Calculated properties

Compound  Space group  lab value  Functional  Remark  Volume [Å³ per atom]
Pt2Si  P-62m  Pt2Si (I4/mmm): volume 15.49 Å³/atom (diffraction)  r²SCAN  -  15
CoCrS2Br2  Pmm2  -  rev-vdW-DF2  -  21
LaScNb2O8  I-4  -  r²SCAN  -  13
cupric oxide (CuO)  P4₂/mmc  CuO (C2/c): volume 10.11 Å³/atom (diffraction)  r²SCAN  -  11
In₅P₄Sb  I4̄m2  -  GGA-PBEsol  -  27
Mg2Y4GeSb3  Amm2  -  PET-MAD-S 1.6 (machine-learned potential)  -  26
rock salt strontium sulfide  -  volume 27.14 Å³/atom (diffraction)  PET-OMAD-S+D3(BJ) (machine-learned potential)  -  26
pyrite-type platinum diantimonide  Pa3̄  volume 22.28 Å³/atom (diffraction)  SevenNet-l3i5 (machine-learned potential)  -  23
Y₂Sc₆AlInN₁₀  Pm  -  GGA-PBEsol  -  12
Al4PN2As  Amm2  -  GGA-PBEsol  -  15
CdZn3O4  Cm  -  GGA-PBE  -  13
PtNiGe₂  Pmn2₁  -  SevenNet-0 (machine-learned potential)  -  15
SnSi₅  P3m1  -  PET-OMat-S (machine-learned potential)  -  23
Al₃GaTe₄  I4̄2m  -  GGA-PBEsol  -  26
Ga₄BiSb₃  I4mm  -  GGA-PBE  doubtful  27
HfNbV₂O₈  Pmmm  -  GGA-PBEsol  -  11